Calculated properties

DFT-PBE predicts that V11Ga2Al3 in No. 35 has a density ρ of 5.82 g/cm³, a decomposition energy ΔE_d (compound minus competing phases) of 20 meV/atom, an E_coh per atom of 4.84 eV atom⁻¹ and a density of states at the Fermi level of 1.53 per eV per atom. r2SCAN+U predicts that Sr2AgFeO6 in I4/m has a magnetization M of 0.0 μB per atom. DFT-PBE predicts that TaRuGe in No. 189 has a magnetization M of 0.0 μB per atom. r2SCAN+D4 gives tellurium tetrabromide (TeBr4) in No. 217 a volume of 35 Å3/atom. DFT-r2SCAN predicts that Na2PtH6 in No. 162 has a volume of 11 Å3/atom. r2SCAN+rVV10 gives lithium carbonate (Li2CO3) in No. 44 a density ρ of 2.13 g/cm³ and an E_coh per atom of 5.29 eV atom⁻¹. As measured, Li2CO3 (C2/c) has a density of 2.111 g/cm³ (298 K). DFT-HSE06 gives Heusler Ba2HgPb a computed lowest direct bandgap of 0.46 eV. DFT-r2SCAN gives UPdAs in No. 164 a density ρ of 11.11 g/cm³, a decomposition energy ΔE_d (compound minus competing phases) of 12 meV/atom, an E_coh per atom of 5.05 eV atom⁻¹ and a density of states at the Fermi level of 0.51 per eV per atom. DFT-PBE predicts that Dy2Ni3B6 in No. 65 has a volume of 11 Å3/atom. DFT-r2SCAN gives TaCo8 in No. 139 (no spin) a volume of 11 Å3/atom. DFT-r2SCAN gives AuCd in No. 191 a volume of 22 Å3/atom. As measured, AuCd (Pm-3m) has a volume of 18.30 Å³/atom (diffraction). DFT-r2SCAN predicts that Ti3Sn in No. 225 has a maximum atomic magnetic moment μ_max of 1.30 μB, a μ_0M_s of 0.31 T, an unsigned degree of spin polarisation at E_F of 35 % and an E(lowest non-FM order) − E(FM) of 109.6 meV per magnetic atom.